Simulation summary

Calculations on KFeSe2 (space group C2/c) (+2% biaxial strain in the (001) plane) with DFT-r2SCAN yield a calculated band gap of 1.13 eV.
Calculations on Y4O4SeTe (space group C2/m) with LAK yield a calculated band gap of 1.87 eV.
Calculations on potassium hexachlorostannate (K2SnCl6) (space group P2_1/c) (+2.4% equibiaxial strain in (010), other strain components zero) with HSE06@PBE yield a calculated band gap of 4.32 eV.
Calculations on Ge5Si3 (space group P3m1) (-2.4% uniaxial strain along [11-20]) with DFT (LDA) yield a calculated band gap of 0.00 eV.
With DFT-PBEsol, we obtain for spinel CdCr2Se4 (space group Fd-3m) a calculated band gap of 0.15 eV. In the lab, it shows a band gap of 1.16 eV (20 K).
Calculations on Ca3ZnF8 (space group Cmmm) with DFT-PBEsol yield a calculated band gap of 5.50 eV.
Calculations on TaReSi (space group Ima2) (biaxial ε∥ = +1.5%, (100) plane) with DFT-r2SCAN yield a calculated band gap of 0.00 eV. As measured, unstrained TaReSi (Ima2) has a band gap of 0 eV (a metal, no gap).
Calculations on SrCaNb2O6 (space group P4/mmm) with WC yield a calculated band gap of 0.00 eV.
With r2SCAN+rVV10, we obtain for Ge2Si3C3Sn2 (space group R3m) (biaxial ε∥ = +2%, (0001) plane) a calculated band gap of 0.00 eV.
Calculations on IrAgCd4Al2 (space group R3m) (constrained to the IrAgCd4In2 lattice) with DFT-r2SCAN yield a calculated band gap of 0.00 eV.
Calculations on aluminum antimonide (AlSb) (space group F-43m) (biaxial ε∥ = +3%, (111) plane) with PBE0 yield a calculated band gap of 1.86 eV. When unstrained AlSb (F-43m) is measured, the band gap is 1.68 eV (27 K).
With HSEsol, we obtain for ZrTi2SnS8 (space group P2) (remark: doubtful: the step to a band edge, which was taken from another method's bands, may not hold here) a calculated band gap of 0.68 eV.
Calculations on Mg3BiPAs2 (space group P-6m2) (pressure: 2 GPa) with DFT-PBEsol yield a calculated band gap of 0.00 eV.
Calculations on Sn4C3Ge (space group P3m1) (uniaxially strained by -0.75% along [0001]) with r2SCAN+rVV10 yield a calculated band gap of 0.00 eV.
Calculations on KLaZr2O6 (space group P4/mmm) (pressure: 5 GPa) with PBE0@PBE yield a calculated band gap of 5.66 eV.
With DFT-PBEsol, we obtain for ZrHfSiGe (space group Pm) (on the lattice of ZrTiSiGe) a calculated band gap of 0.00 eV.